Simulation summary

LiF in Fm-3m; HSEsol; formation energy: -3.09 eV/atom; vs experiment: formation enthalpy = -616 kJ/mol (298 K)
pyrite-type MnSe2; revTPSS; volume: 20.9 Å³/atom; vs experiment: volume = 22.02 Å³/atom (diffraction)
Fe2TiO4 in Imma; BEEF-vdW; volume: 11.1 Å³/atom; vs experiment: Fe2TiO4 (Fd-3m): volume = 11.14 Å³/atom (diffraction)
wurtz-stannite AgCd2GaS4; DFT-r2SCAN; formation energy: -0.72 eV/atom
CsCl-type CsBr; BEEF-vdW; bulk modulus: 11 GPa; vs experiment: bulk modulus = 15.93 GPa (cesium chloride, single crystal, from stiffness constants)
Cu2 O5 S2 Sc2 Sr3 in I4/mmm; r2SCAN+D3; lattice constant a: 4.054 Å; lattice constant c: 25.686 Å; vs experiment: a = 4.076, c = 25.985 Å (diffraction)
mullite-type PbAlO(BO3); r2SCAN+D4; calculated least direct gap: 3.44 eV
Heusler Ru2MnSi; DFT-HSE06; volume: 12.8 Å³/atom
chalcopyrite AgGaTe2; PBE0; calculated band gap: 1.79 eV; vs experiment: band gap = 1.32 eV (chalcopyrite, 300 K)
SrGeO3 in Pm-3m; optB88-vdW; elastic constant C33: 295 GPa; elastic constant C44: 145 GPa; elastic constant C66: 145 GPa
hexagonal Sc3In in P63/mmc; vdW-DF-cx; volume: 22.4 Å³/atom; vs experiment: volume = 23.13 Å³/atom (diffraction)
double perovskite Ca3WO6; DFT-PBE; lattice constant a: 5.572 Å; lattice constant b: 5.853 Å; lattice constant c: 9.794 Å; cell angle β: 124.48 degrees; vs experiment: a = 5.546, b = 5.809 Å (powder X-ray diffraction, on the paper's own axes)
jeppeite (K2Ti6O13) in C2/m; BEEF-vdW; formation energy: -2.95 eV/atom
tetragonal FeTe in P4/nmm; PBE+D3; net magnetic moment: 0.99 μB/atom
O1 Zn1; rVV10; volume: 12.4 Å³/atom; vs experiment: volume = 11.90 Å³/atom (293 K, diffraction)
hübnerite (MnWO4); vdW-DF-cx; elastic constant C33: 270 GPa; elastic constant C44: 69.0 GPa; elastic constant C66: 46.1 GPa